strontium indium phosphide (SrInP) in #156, Tl_In, 1 of 9 replaced by PBEsol+D3 → substitutional energy 0.17 eV
VTaO4 in I41md by DFT-r2SCAN → lattice parameter along the a axis 6.613 Å, c lattice constant 6.057 Å
(100)-oriented CsHSe surface in #11, 9.5 Å thick layer by r2SCAN+SOC → EA 1.20 eV
Ti3ZnAl2 in P4/mmm, (110) surface, 7.9 Å film by DFT (LDA) → work function Φ 3.68 eV
β-PbO2 in P42/mnm, Rh substituting for Pb, 1 in 8 by rSCAN → maximum local spin moment 0.694 Bohr magnetons
AlAs3BGa in #6 by DFT-HSE06 → average nearest-neighbor distance around Ga (CN = 4) 2.404 Å
potassium thallium gallium fluoride (K2TlGaF6) in #148 by DFT (LDA) → computed largest gap near EF 4.496 eV, computed occupied-unoccupied gap 4.496 eV
strontium bismuth oxide (SrBiO3) in #146, V_Sr^{×} (site 1 of 2), 30-atom host supercell by TM (remark: doubtful) → total spin magnetic moment of the cell 0.250 Bohr magnetons, maximum local spin moment 0.041 Bohr magnetons
scandium aluminum germanide (ScAlGe) in #129, (100) slab, 11.6 Å thick layer by BEEF-vdW → computed band-gap energy 0.00 eV
Zr2CuGe4 in Cmcm, Si substituting for Ge (site 3 of 4), 6.25% Si by DFT-HSE06 → electronic density of states near the Fermi level (within about 0.4 eV) 0.257 states/eV per atom
tetragonal strontium cobalt tungstate by DFT (LDA) (remark: not the ground state) → electronic density of states near the Fermi level (within about 0.2 eV) 0.484 states/eV per atom, DOS spin polarization near EF -97.89 %, maximum local spin moment 2.558 Bohr magnetons; vs lab value: Sr2CoWO6 (P21/c): ordered moment = 2.35 μB (powder, for Co, 4 K, neutron diffraction)
indium gallium aluminum nitride (In6GaAlN8) in #8, V_In^{×} (site 4 of 6), 32-atom host supercell by DFT-r2SCAN → average outward displacement of the defect's nearest neighbors 0.217 Å, maximum atomic displacement in the host lattice 0.302 Å